Simulation summary

Calculations on the NiPtTe2(11-20) surface (R3m) (7.8 Å film) with GGA-PBE (remark: doubtful: it includes the strain energy of another functional's geometry) yield a surface energy γ of 0.59 J m⁻². With r²SCAN, we obtain for an Y substitutional on Mg (site 1 of 2) in ZnMgO2 (Cm) (1 in 9) a substitution energy E_sub of -0.15 eV. With GGA-PBEsol, we obtain for a Co substitutional on Al (next to 6 Al, 1 Cu and 4 Pt) in Al3CuPt (P-3m1) (1 in 18) an average DOS within approximately ±0.4 eV of the Fermi level of 0.296 states/eV per atom, an electron spin polarization in an energy window around EF of -32.02 %, a net spin magnetisation per cell of 1.832 μ_B and a largest atomic spin magnetic moment of 1.568 μ_B. With GGA-PBEsol, we obtain for ScTaAl2 (Pmn21) a calculated energy gap of 0.00 eV. With HSE, we obtain for a (010) film of Ca2SnGe (about 9 Å thick (on the ordered crystal's own axes), with Sr for the outermost Ca) a calculated energy gap of 0.00 eV. Calculations on TiSi (titanium monosilicide) (Cmmm) with GGA-PBEsol yield an average DOS within approximately ±0.2 eV of the Fermi level of 0.548 states/eV per atom. With vdW-DF-cx, we obtain for ZrTi2CN2 (I4mm) an average DOS within approximately ±0.2 eV of the Fermi level of 0.342 states/eV per atom. With GGA-PBE, we obtain for a Sb substitutional on Te (site 5 of 5) in ZnHg4Te5 (Cm) (1 in 15) a calculated highest occupied to lowest unoccupied eigenvalue gap of 0.000 eV. Calculations on the (010) surface of LaTaO4 (P2/c) (5.7 Å film) with GGA-PBEsol yield a surface energy γ of 0.60 J m⁻². With GGA-PBEsol, we obtain for the (0001) surface of SnO2 (tin dioxide) (P3_221) (6.3 Å film) a surface energy γ of 0.85 J m⁻². With rVV10, we obtain for CaMnSi (P4/nmm) an average DOS within approximately ±0.4 eV of the Fermi level of 0.740 states/eV per atom, an electron spin polarization in an energy window around EF of -10.31 % and a largest atomic spin magnetic moment of 1.851 μ_B. Experiment gives it an ordered moment of 2.84 μB (powder, for Mn, neutron diffraction). With GGA-PBEsol, we obtain for SnCa5SrGeO2 (Amm2) a density of 3.887 g/cc, an average nearest-neighbour interatomic distance of 2.564 Å, a lattice parameter a of 4.745 Å, a lattice parameter b of 9.700 Å, a c of 9.493 Å and a mean separation ⟨d⟩ between strontium and its 2 closest neighbors of 2.506 Å. Calculations on BaPbHfZrO6 (Pmmm) with GGA-PBE (remark: doubtful: it includes the strain energy of another functional's geometry) yield an enthalpy of formation of -2.87 eV per atom. Calculations on MoWSSe3 (Pmn2_1) with PBE+D3(BJ) yield a lattice parameter a of 3.245 Å, a lattice parameter b of 5.620 Å, a c of 12.63 Å, a density of 7.912 g/cc, an average nearest-neighbour interatomic distance of 2.467 Å and an average interlayer distance d of 6.314 Å. With MACE-MPA-0 (machine-learned potential), we obtain for an Ag substitutional on Zn in GaZnYO4 (R3m) (1 in 4) a substitution energy E_sub of 3.02 eV. Calculations on Cd substituting for In (site 1 of 2) in In2Al2AsSb3 (R3m) (1 in 8) with DFT-LDA yield a substitution energy E_sub of 0.35 eV.